Computed values

[r²SCAN+rVV10] MoSe2TaTe2 (P-3m1): maximum magnetic moment on an individual atom = 0.39 Bohr magnetons, μ0M = 0.06 T, Fermi-level spin polarization magnitude = 39 %, E(lowest non-FM order) − E(FM) = 0.0 meV per magnetic atom
[r²SCAN] Ag2Cu7O8 (Cmm2) (remark: the magnetic order is undecided): maximum magnetic moment on an individual atom = 0.58 Bohr magnetons, μ0M = 0.00 T, E(lowest non-FM order) − E(FM) = -23 meV per magnetic atom
[r²SCAN] EuRh2 (Fd-3m): maximum magnetic moment on an individual atom = 6.72 Bohr magnetons, μ0M = 1.35 T, Fermi-level spin polarization magnitude = 73 %, E(lowest non-FM order) − E(FM) = 85 meV per magnetic atom
[r²SCAN+U] Cr3F7 (P21/m): maximum magnetic moment on an individual atom = 2.92 Bohr magnetons, μ0M = 0.00 T, E(lowest non-FM order) − E(FM) = -61 meV per magnetic atom
[r²SCAN] FeMnO6Y2 (P21/c): maximum magnetic moment on an individual atom = 3.81 Bohr magnetons, μ0M = 0.00 T, E(lowest non-FM order) − E(FM) = -105 meV per magnetic atom
[HSE] Pb2TiReO6 (P-1): maximum magnetic moment on an individual atom = 1.37 Bohr magnetons, μ0M = 0.00 T, E(lowest non-FM order) − E(FM) = -104 meV per magnetic atom
[r²SCAN] F2MnNa2O4S (C2/c): maximum magnetic moment on an individual atom = 4.16 Bohr magnetons, μ0M = 0.00 T, E(lowest non-FM order) − E(FM) = -4 meV per magnetic atom
[r²SCAN] Cs2F6MnZn (P4/mmm): maximum magnetic moment on an individual atom = 4.26 Bohr magnetons, μ0M = 0.00 T, E(lowest non-FM order) − E(FM) = -25 meV per magnetic atom
[r²SCAN] TlFe(CO3)2 (R-3): maximum magnetic moment on an individual atom = 3.95 Bohr magnetons, μ0M = 0.00 T, E(lowest non-FM order) − E(FM) = -29 meV per magnetic atom
[GGA-PBE] V6Cr3B2C7 (Amm2): maximum magnetic moment on an individual atom = 0.77 Bohr magnetons, μ0M = 0.00 T, Fermi-level spin polarization magnitude = 0.0 %, E(lowest non-FM order) − E(FM) = -41 meV per magnetic atom
[GGA-PBE] ClCo9 (I4/mmm): maximum magnetic moment on an individual atom = 1.82 Bohr magnetons, μ0M = 1.35 T, Fermi-level spin polarization magnitude = 71 %, E(lowest non-FM order) − E(FM) = 66 meV per magnetic atom
[r²SCAN] Sr2Cu2CoO2S2 (I4/mmm): maximum magnetic moment on an individual atom = 2.39 Bohr magnetons, μ0M = 0.00 T, E(lowest non-FM order) − E(FM) = -208 meV per magnetic atom [measured: ordered moment 3.8 μB (for Co, 5 K, powder neutron diffraction)]